Ho3GaO6 (Cmc21): theory against experiment

Volume: calculated: DFT-r2SCAN 12.96 Å³/atom; r2SCANh 12.89 Å³/atom; DFT-HSE06 12.99 Å³/atom | lab: 13.25 Å³/atom (diffraction)